MgPtRhIn (F-43m, #216) by r²SCAN -> theoretical band gap 0.00 eV
Ca2ThS4 (Cmmm) by GGA-PBEsol -> elastic Debye temperature 284.9 K
BaCaSnSb2 (Cmc2_1, #36) by GGA-PBEsol -> volume 34.2 Å³ per atom
MgLa2ZrO6 (R-3, #148) by MACE-MPA-0 (machine-learned potential) -> lowest optical phonon at the zone centre (negative if imaginary) -40.66 cm⁻¹
BTaO4 (F-43m, #216) by HSEsol -> lowest optical phonon at the zone centre (negative if imaginary) 44.59 cm⁻¹
In2Ga2PSbAsN (Pm) by PET-OMat-S (machine-learned potential) -> energy of formation -0.06 eV per atom
Ba5N2S2 (C2/m, #12) by HSE -> volume 29.9 Å³ per atom
CuAlCl4 (I-4, #82) by HSE -> theoretical band gap 4.64 eV [observed: CuAlCl4 (P-42c): optical gap 4.39 eV (powder, diffuse reflectance)]
ZnBiAsSe (R3m, #160), in the unit cell of ZnInAsSe by HSE -> theoretical smallest direct gap 1.028 eV
ordered In0.5Ga0.5P0.5Sb0.5 (Cc, #9) by BEEF-vdW -> theoretical band gap 0.00 eV
LaAl2GaN4 (Pmm2, #25) by HSE -> theoretical band gap 1.95 eV
MnCo2Pd (P4mm, #99), under 9 GPa pressure by GGA-PBEsol (remark: without LO-TO splitting) -> top optical phonon 289 cm⁻¹
Ti2RhPtGa2 (P-6m2, #187), biaxial ε∥ = +0.8%, (0001) plane by SevenNet-l3i5 (machine-learned potential) (remark: without LO-TO splitting) -> top optical phonon 227 cm⁻¹
ordered YOI0.75Br0.25 (Cm, #8) by HSE06+D3(BJ) -> volume 24.0 Å³ per atom
WMoS4 (P-6m2) by rVV10 (remark: without LO-TO splitting) -> top optical phonon 444 cm⁻¹
Cu2CaGeTe4 (I-42m, #121) by LDA (remark: doubtful) -> hole mass (harmonic mean over directions) 0.435 m_e